Computed values

According to PET-OMat-S (machine-learned potential), barium indate (space group Ima2) has a volume of 18 Å³ per atom. As measured, Ba2In2O5 (Ima2) has a volume of 16.97 Å³/atom (diffraction). At the MACE-MPA-0 (machine-learned potential) level, PZT 50/50 (space group P4mm) shows a volume of 14 Å³ per atom.